Computed values

Pt4PdNi3Si8 in Pm / LDA / mean atomic volume: 13.5 Å³/atom
Heusler TiCo2Sn in Fm-3m, -1% uniaxial strain along [110] / PBEsol / theoretical density: 8.766 g/cm^3 / average nearest-neighbor distance: 2.585 Å / shortest Sn–neighbor distance in the first coordination shell: 2.590 Å / d_max from Sn to its first coordination shell: 2.603 Å / average transverse strain: 0.303 % [experimental value: unstrained TiCo2Sn (AlCu2Mn type, Fm-3m): density 8.49 g/cm³ (X-ray density)]
NbWS4 in Cm, (100) biaxial strain, ε = -2.4% / PBE+D3(BJ) / mean atomic volume: 17.1 Å³/atom
1T-HfS2 / PBE+D3(BJ) / mean atomic volume: 21.6 Å³/atom
Sn2ZrS6, 2D form / PBE / average nearest-neighbor distance: 2.592 Å / thickness t measured between outermost atomic centres: 2.936 Å / unit cell dimension a: 6.420 Å / ⟨d⟩ from the Zr site to its 6 NNs: 2.606 Å
Pt2IrAg in C2/m / SevenNet-l3i5 (machine-learned potential) / lowest q = 0 optical phonon frequency ν_opt (minus sign if imaginary): 59.42 cm^-1
zinc-blende CdS, (111) biaxial strain, ε = +1.5% / LDA / conduction-band effective mass: 0.08 m₀ [experimental value: unstrained CdS (hexagonal, P63mc): electron mass 0.21 m_e]
GeSn2N4 in P2_1/m / MACE-MPA-0 (machine-learned potential) / lowest q = 0 optical phonon frequency ν_opt (minus sign if imaginary): 59.69 cm^-1
NbWCo6 in P-6m2 / rSCAN / computed energy gap: 0.00 eV
Sn2Bi2Te5 in R3m / rev-vdW-DF2 / E_form: -0.24 eV atom⁻¹
BiAlO3 in Cm / MACE-MPA-0 (machine-learned potential) / E_form: -2.13 eV atom⁻¹
Si2N2O in Cmc21, -1.2% uniaxial strain along [010] / PBE0@PBE / computed energy gap: 7.17 eV
NbRhCo2 in P4/mmm / r2SCAN / average DOS within approximately ±0.2 eV of the Fermi level: 0.693 states/eV per atom / Fermi velocity averaged over the Fermi surface: 3.533 10⁵ m/s
VCoNiSi6 in I4mm / PBE / average DOS within approximately ±0.2 eV of the Fermi level: 0.321 states/eV per atom
γ-TiH in P4_2/mmc, (001) biaxial strain, ε = -2.4% / WC (remark: doubtful: the k-mesh, or the interpolation on it, may be too coarse) / average DOS within approximately ±0.2 eV of the Fermi level: 0.587 states/eV per atom
Ag2CuSn in Fm-3m / PBEsol / mean atomic volume: 16.8 Å³/atom
CoNi3Si8 in Cmmm, (001) biaxial strain, ε = +1% / PBE / d_max from Co to its first coordination shell: 2.327 Å / strain along the (001) plane normal: -0.681 %
SrTiGeO5 in P2_1/c / PBEsol / mean atomic volume: 12.7 Å³/atom [experimental value: volume 12.75 Å³/atom (diffraction)]
IrCo2NiAl4 in Pmmm, (001) biaxial strain, ε = -0.75% / MACE-MPA-0 (machine-learned potential) / mean atomic volume: 12.2 Å³/atom
cubic perovskite SrFeO3 in Pm-3m, spins alternating (110) planes / PW91 / magnetic moment: 0.00 μB/atom [experimental value: SrFeO3 (Pm-3m): saturation moment per atom 0.7 μB (in a saturating field, 4 K, pulsed-field magnetization along [111])]
Gd2AgGe3 in Fmmm / PBE+U / E_form: -0.55 eV atom⁻¹
Ti2MoW3Al10 in P4mm / PET-MAD-S 1.6 (machine-learned potential) / mean atomic volume: 15.2 Å³/atom
ordered Sn0.5Si0.5C in P-4m2, (110) biaxial strain, ε = +3% / PBEsol / strain along the (110) plane normal: -2.577 %
PdBr2 in C2/c / PBE+D3(BJ) (remark: doubtful) / one-third of the trace of the high-frequency dielectric tensor: 7.062 / n∞ (orientational average): 2.657
MnCuB8 in C2/m, at 3 GPa / PBEsol / d_max from Cu to its first coordination shell: 2.328 Å / volumetric strain: -1.320 %
RbOH in Cmcm / r2SCAN (remark: without LO-TO splitting) / ω_max(Γ): 3792 cm^-1
Au2CoGaF7 in Imma / PBE+U / unit cell dimension a: 7.680 Å / b: 10.79 Å / unit cell dimension c: 7.529 Å
EuPd4Si4 in I4/m / PBE+U / mean atomic volume: 18.4 Å³/atom
Rb3CsCl3I in Pm-3m, +2% uniaxial strain along [110], other dimensions held / HSE06@PBE / computed energy gap: 5.33 eV
ZrSn3Se8 in P-3m1, under uniaxial strain of -1.5% in the [1-100] direction / SevenNet-l3i5+D3(BJ) (machine-learned potential) / mean atomic volume: 25.8 Å³/atom
zinc-blende CdTe in F-43m / PBE+D3(BJ) / shear modulus (VRH average): 12.47 GPa / Hill-averaged Young's modulus: 33.91 GPa / stiffness matrix element C11: 49.96 GPa / stiffness matrix element C12: 35.36 GPa / stiffness matrix element C44: 17.85 GPa [experimental value: shear modulus 14 GPa (polycrystal, 298 K), Young's modulus 36.5 GPa (polycrystal, 298 K, hot-pressed), C11 56.2 GPa (zinc blende, 77 K), C12 37.4 GPa (zinc blende, 298 K), C44 19.6 GPa (zincblende, 77 K)]
Ru7B3 in P6_3mc, (10-10) biaxial strain, ε = -2% / PBEsol / average DOS within approximately ±0.4 eV of the Fermi level: 0.823 states/eV per atom / strain energy: 14.66 meV per atom / mean in-plane normal stress in the tension-positive convention: -10.46 GPa